{"formula": "Sc3Te2Se", "sg": "P-3m1", "case": "-4.5% uniaxial strain along [0001]", "xc": "vdW-DF3-opt2", "remark": "without LO-TO splitting", "highest optical phonon frequency at Γ [cm^-1]": 236}
{"formula": "ZnAuHf4N2", "sg": "P-6m2", "xc": "r2SCAN meta-GGA", "N(E) within ~0.2 eV of EF [states/eV per atom]": 0.395}
{"formula": "WYN3", "sg": "R3c", "case": "ε_[11-20] = -2%, uniaxial", "xc": "PET-OMat-S+D3(BJ) (machine-learned potential)", "volume [Å³/atom]": 12.1}
{"formula": "K4AuCl3", "sg": "Pm-3m", "xc": "PET-MAD-S 1.6 (machine-learned potential)", "isotropic shear modulus μ (Hill approximation) [GPa]": 10.76, "E_Hill [GPa]": 26.49, "single-crystal elastic constant C11 [GPa]": 41.57, "single-crystal elastic constant C12 [GPa]": 3.88, "single-crystal elastic constant C44 [GPa]": 7.26, "Poisson's ratio from the Hill-averaged bulk and shear moduli": 0.232}
{"formula": "CdLiRbO2", "sg": "P3m1", "xc": "DFT (PBEsol)", "remark": "without LO-TO splitting", "highest optical phonon frequency at Γ [cm^-1]": 496}
{"formula": "Mo2Ta3", "sg": "R-3m", "xc": "EAM (force field)", "bulk modulus B0 [GPa]": 214}
{"formula": "In2ZnNb", "sg": "P4/mmm", "xc": "DFT (PBEsol)", "electron-phonon resistivity at 300 K [μΩ cm]": 41.5}
{"formula": "Mg3AuZn2", "sg": "P4/mmm", "xc": "vdW-DF3-opt2", "N(E) within ~0.2 eV of EF [states/eV per atom]": 0.300}
{"formula": "Y2B3C", "sg": "Imm2", "xc": "r2SCAN meta-GGA", "heat of formation [eV/atom]": -0.54}
{"formula": "CuAcF6", "sg": "C2/m", "case": "at p = 5 GPa", "xc": "HSE06 hybrid DFT", "max. Γ phonon freq. (computed cell) [cm^-1]": 613.8, "largest atomic spin magnetic moment [μ_B]": 1.312}
{"formula": "post-perovskite MgGeO3", "sg": "Cmcm", "case": "(010) biaxial strain, ε = +2%", "xc": "DFT (PBEsol)", "strain-induced change in total energy [meV atom⁻¹]": 9.773, "mean biaxial stress (tension positive) [GPa]": 8.206}
{"formula": "β-MnB", "xc": "DFT (PBEsol)", "volume [Å³/atom]": 8.1, "measured": "volume 8.58 Å³/atom (diffraction)"}